Simulation summary

Within PBE0@PBE, BaHgO2 in R-3m (-1% biaxial strain in the (0001) plane) is found to have a theoretical direct band gap of 4.930 eV.

fluorite-type PtGa2 in Fm-3m, No. 225 (keeping the AuGa2 lattice) was studied in DFT (r2SCAN), where its DOS within ~0.2 eV of EF equals 0.408 states/eV per atom, its avg. Fermi velocity vF equals 10.07 10⁵ m/s, its orientationally averaged unscreened plasma frequency equals 7.891 eV and its mean ρ0 × λ over crystal directions equals 8.681 10⁻¹⁶ Ω m².

B3 aluminium phosphide was studied in DFT (PBE), where its CBM effective mass equals 0.33 m0.

Within Stillinger-Weber (force field), zinc-blende HgSe in F-43m (at 6 GPa) is found to have an average volume per atom of 25.5 Å³/atom. In the lab, HgSe (F-43m) at ambient pressure shows a volume of 28.15 Å³/atom (diffraction).

Y3LuNi4Sb4 in P-43m, No. 215 was studied in DFT (PBEsol), where its speed of sound (shear waves, polycrystal) equals 2.829 km/s and its Debye characteristic temperature from elastic data equals 342.3 K.

c-boron monoarsenide (+1.6% [001] uniaxial strain) was studied in DFT (r2SCAN), where its elastic strain energy equals 2.740 meV atom⁻¹ and its uniaxial stress σ (positive in tension) equals 4.257 GPa.

Within revPBE, YCu in Pm-3m, No. 221 is found to have a ΔEf of -0.20 eV/atom. Experiment gives it a formation enthalpy of -39 kJ/mol.

Within DFT (PBE), RbK3Cl4 in Pm-3m, No. 221 is found to have a KCl–RbCl mixing energy (Fm-3m endmembers as reference) of 7.048 meV atom⁻¹.

zinc-blende ZnS in F-43m (at 10 GPa) was studied in PET-OMAD-S (machine-learned potential), where its bulk elastic modulus equals 120 GPa. In experiments on ZnS (sphalerite, F-43m) at ambient pressure, the bulk modulus is 77.1 GPa (298 K, adiabatic, from single-crystal constants).

Within PET-MAD-S 1.6 (machine-learned potential), TiTaRhAl in P4mm, No. 99 is found to have a C44 of 83.22 GPa, a Poisson's ratio from the Hill-averaged bulk and shear moduli of 0.337, a longitudinal sound velocity vl (polycrystalline) of 5.015 km/s, a speed of sound (shear waves, polycrystal) of 2.487 km/s and a Debye characteristic temperature from elastic data of 332.9 K.

TaMo in Pm-3m was studied in DFT (PBEsol), where its DOS within ~0.2 eV of EF equals 0.590 states/eV per atom, its orientationally averaged unscreened plasma frequency equals 8.182 eV and its mean ρ0 × λ over crystal directions equals 6.651 10⁻¹⁶ Ω m².

zinc(II) oxide (+2.25% [0001] uniaxial strain, lateral dimensions fixed) was studied in GW (G₀W₀@PBE), where its theoretical bandgap energy equals 1.74 eV. In the lab, unstrained ZnO (P63mc) shows a band gap of 3.35 eV (300 K).

Within DFT (PBE), ScInN2 in P-4m2, No. 115 is found to have a bulk elastic modulus of 130 GPa.

titanium(IV) selenide in Pbcn, No. 60 was studied in DFT (PBEsol), where its average volume per atom equals 20.9 Å³/atom. In experiments on TiSe2 (P-3m1), the volume is 21.60 Å³/atom (diffraction).

Within PET-OMat-S (machine-learned potential), HfNb2N3 in I4/mmm is found to have an average volume per atom of 11.4 Å³/atom.

Pt3Ir in P-6m2 was studied in DFT (r2SCAN), where its average volume per atom equals 15.1 Å³/atom.